Computed values

Sn3Si4Ge in R3, no. 146 was studied in DFT (LDA) (remark: doubtful: it includes the strain energy of another functional's geometry), where its formation energy equals 0.2 eV/atom.

Within revPBE+D3(BJ), the Mg3Sn (111) surface in Pm-3m, no. 221 (thickness t = 5.1 Å) (remark: doubtful: it includes the strain energy of another functional's geometry) is found to have a surface energy of 1.0 J/m2.

Within PBE+D3(BJ), a Nb-on-W substitution (site 2 of 3) in W3MoS8 in Pmm2, no. 25 (substitution level 1/6) is found to have a substitution energy of -0.7 eV.

Within MACE-MPA-0 (machine-learned potential), the CoCu (001) surface in P2/m, no. 10 (thickness t = 12.1 Å) is found to have a surface energy of 1.6 J/m2.

A free-standing 2D crystal of Hf3S4Se2 in C2/m, no. 12 (1 monolayer) was studied in PBE+D3(BJ), where its mean distance to the nearest neighbour equals 2.566 Å, its height between the outermost atoms equals 3.263 Å, its lattice constant a equals 3.658 Å and its lattice constant b equals 18.98 Å.

Within HSEsol, the Pb5S3Se2 (010) surface in Immm, no. 71 (thickness t = 12.2 Å) is found to have a calculated band gap of 1.7 eV.

Within DFT (PBE), WRuO4 in Cmmm, no. 65 (-2% (010) epitaxial strain, {110} in tetragonal indexing) is found to have a lattice constant a of 6.681 Å, a lattice constant b of 6.964 Å and a lattice constant c of 2.774 Å.

Within PBE0@PBE, the (001) face of keatite (SiO2) in P4_32_12, no. 96 (thickness t = 9.1 Å) is found to have a calculated smallest direct gap of 5.879 eV. Experiment gives bulk SiO2 (P42/mnm) an optical gap of 8.75 eV (single crystal, 290 K, optical absorption threshold).

Within PW91, the (11-20) surface of MgBC in P-6m2 (7.1 Å film) is found to have a density of states within about 0.2 eV of the Fermi level of 0.193 states/eV per atom.

Within DFT (PBEsol), Ga2Al4PAs5 in P3m1, no. 156 is found to have a formation energy of -0.4 eV/atom.

Within PBE+D3(BJ), Co substituting for In in InGaS2 in P63mc (1 in 8) is found to have a substitution energy of 1.7 eV.

Within DFT (LDA), a free-standing 2D crystal of Sb2SSeTe in R3m, no. 160 (1 monolayer) (remark: doubtful) is found to have an electron affinity of 4.3 eV.

Within DFT (PBE), Na2Li2Ba3SrH12 in P-4m2, no. 115 is found to have a density of 3.463 g/cm³, a mean distance to the nearest neighbour of 2.144 Å, a lattice constant a of 5.788 Å, a lattice constant c of 8.181 Å, a mean distance from Ba to its 12 nearest neighbours of 2.906 Å and a mean distance from Sr to its 12 nearest neighbours of 2.864 Å.

Within DFT (PBEsol), a neutral Ni vacancy (site 1 of 3) in Fe2CoPdNi4 in Pmmm (32-atom cell) is found to have a mean outward shift of the defect site's first shell of neighbours of -0.018 Å and a largest shift of a host atom of 0.047 Å.

Within SevenNet-l3i5+D3(BJ) (machine-learned potential), Ba3TaNbO8 in R3m, no. 160 is found to have a highest zone-centre vibration of the computed cell of 855.8 cm⁻¹ and an energy of mixing from Ba3Nb2O8 and Ba3Ta2O8 in the R-3m structure of -0.284 meV/atom.

A neutral missing Al atom in Ni2In-type Zr2Al (supercell of 36 atoms, under zirconium-rich conditions) was studied in DFT (PBE) (remark: doubtful: it includes the strain energy of another functional's geometry), where its formation energy equals 1.8 eV.

A Ge-on-Sb substitution (site 5 of 6) in GaAlSb2 in P3m1, no. 156 (substitution level 1/18) was studied in DFT (PBEsol), where its lattice constant a equals 4.304 Å, its lattice constant c equals 21.38 Å, its mean distance from the doped site to its 4 nearest neighbours equals 2.465 Å and its change in volume per atom equals -1.216 %.

LuTlAsCl in R3m, no. 160 was studied in SevenNet-0+D3(BJ) (machine-learned potential), where its bulk modulus equals 36 GPa.

Within DFT (r2SCAN), HfTiO4 in I-4m2 (remark: doubtful) is found to have a mean electron effective mass of 0.85 m_e.

ZnCdAl4O8 in F-43m, no. 216 was studied in MACE-MPA-0 (machine-learned potential), where its bulk modulus equals 175 GPa.

A (10-10) slab of ZrN (~11 Å thick) was studied in DFT (r2SCAN), where its work function equals 4.0 eV.

Within DFT (PBE), the (110) surface of TaNb3 in Fm-3m (4.7 Å film) is found to have a density of states within about 0.2 eV of the Fermi level of 1.422 states/eV per atom.

Ta3Nb3CN5 in P4mm, no. 99 was studied in DFT (PBEsol), where its density of states within about 0.4 eV of the Fermi level equals 0.398 states/eV per atom.

A neutral Ag-on-S antisite (next to 1 Ag and 3 Al) in AgAl5S8 in F-43m, no. 216 (28-atom supercell) was studied in DFT (PBE), where its mean outward shift of the defect site's first shell of neighbours equals 0.222 Å and its largest shift of a host atom equals 0.721 Å.

Within DFT (PBEsol), a neutral C interstitial in Nb2CSn MAX phase (32-atom supercell) is found to have a largest shift of a host atom of 0.210 Å.

Within DFT (r2SCAN), Ni6CuAgAl8 in Cmmm, no. 65 is found to have a calculated band gap of 0.0 eV.

Within DFT (PBE), Li3LaCSe in P3m1, no. 156 is found to have a hole mass (harmonic mean over directions) of 1.120 m_e, a shear modulus (Hill average) of 38.31 GPa, a Young's modulus (Hill average) of 92.06 GPa, an elastic constant C11 of 111.1 GPa and an elastic constant C12 of 27.01 GPa.

Within DFT (LDA), the SiSe2 (110) surface in I-42d, no. 122 (thickness t = 6.3 Å) is found to have an ionization energy of 6.3 eV.

CuCrTiS4 in Imma was studied in DFT (PBEsol), where its volume equals 17 Å³/atom.

the B2 CsBr (110) surface (thickness t = 15.0 Å) was studied in DFT (PBEsol), where its electron affinity equals 1.3 eV.

Within DFT (PBEsol), hexagonal La2O3 in P-3m1, no. 164 is found to have a formation energy of -3.5 eV/atom. When it is measured, the formation enthalpy is -1793.7 kJ/mol, or -3.7181 eV/atom (A-type, 298 K).

A neutral As vacancy (next to 3 Ga and 1 In) in InGa2AlAs4 in Pm (32-atom cell) was studied in SCAN (remark: doubtful), where its net spin moment of the cell equals 0.167 μB and its largest spin moment on one atom equals 0.019 μB.